Simulation summary

Compound, Space group, Case, Theory, Atomic volume [Å^3/atom], measured
indium antimonate (InSbO₄), No. 115, at 2 GPa, PBEsol, 11.3, -
NbSi, Cmmm, -, PBEsol, 15.4, -
galena (lead(II) sulfide), No. 225, -, r2SCAN, 26.6, "volume = 25.86 Å³/atom (120 K, diffraction)"
Ti₃Nb₂CN₄, No. 160, under uniaxial strain of -1% in the [0001] direction, PET-OMAD-S (machine-learned potential), 9.9, -
ordered Hg₀.₅Zn₀.₅Te, No. 160, -, Stillinger-Weber (force field), 30.9, -
GaBP₂, No. 160, -, SevenNet-0 (machine-learned potential), 15.6, -
GaAl₂As₂P, No. 8, under uniaxial strain of +3.6% in the [100] direction, PET-OMAD-S (machine-learned potential), 22.4, -
14H-silicon carbide, -, -, CHGNet 0.3.0 (machine-learned potential), 10.5, volume = 10.35 Å³/atom (diffraction)
ordered Nb₀.₅Ta₀.₅C, No. 166, -, PBEsol, 11.0, -
Cd2ZnS2Se, P3m1, +1.2% uniaxial strain along [11-20], Stillinger-Weber (force field), 24.3, -
AgCu₂Al, No. 216, -, r2SCAN, 13.7, -
ordered Hf₀.₂₅Ti₀.₇₅O₂, No. 21, (001) plane strained biaxially by -1%, GFN1-xTB (tight binding), 10.6, -
ordered ZrSn₀.₅Si₀.₅O₄, No. 119, (001) plane strained biaxially by -1%, PBE, 12.3, -
BiSbSe₃, No. 160, (0001) plane strained biaxially by -0.5%, PET-OMAD-S+D3(BJ) (machine-learned potential), 25.6, -
ScNiP, No. 216, -, r2SCAN, 15.1, -
ordered BeSe₀.₇₅S₀.₂₅, No. 215, -, r2SCAN, 16.5, -
half-Heusler MnPtSn, F-43m, -, PBEsol, 19.1, volume = 20.47 Å³/atom (diffraction)
ordered Zr₀.₂₅Ti₀.₇₅O₂, No. 8, (100) plane strained biaxially by +1.6%, PBE, 13.1, -
Ga4Al2P3Sb3, P-4m2, -, PBE, 25.2, -
Nb₂CSi, No. 166, -, PBE, 14.3, -
ordered In₀.₅Ga₀.₅N, No. 156, (0001) plane strained biaxially by +3%, MACE-MPA-0 (machine-learned potential), 14.5, -
Sr2CuTeO6, Fm-3m, -, PBEsol, 12.3, Sr2CuTeO6 (I4/m): volume = 12.49 Å³/atom (diffraction)
TlCr₃TaO₉, No. 188, -, PBE+U, 16.9, -
orthorhombic strontium stannate, No. 62, -, PBEsol+D3(BJ), 13.1, volume = 13.07 Å³/atom (diffraction)
dinickel silicide (Ni₂Si), No. 62, (001) plane strained biaxially by +3%, PET-MAD-S 1.6 (machine-learned potential), 11.0, unstrained Ni2Si (Pnma): volume = 10.92 Å³/atom (diffraction)
CuAu-ordered Ga₀.₅Al₀.₅N, No. 115, (001) plane strained biaxially by -1%, RPBE, 11.3, -
mattagamite (cobalt ditelluride), -, -, rev-vdW-DF2, 21.7, volume = 21.60 Å³/atom (diffraction)
Sr2TiNbO6, P4/mmm, -, TPSS, 12.7, -
ordered Sn₀.₄Si₀.₁Ge₀.₅, No. 44, (001) plane strained biaxially by +3%, r2SCAN, 28.2, -
ordered Ge₀.₅Sn₀.₅Se₂, No. 164, -, PBE+D3(BJ), 23.7, -
RuNiAl2, P4/mmm, -1% uniaxial strain along [100], WC, 12.6, -
ordered Sn₀.₅Si₀.₅O₂, No. 65, (010) plane strained biaxially by -1%, rigid-ion Morse (force field), 9.9, -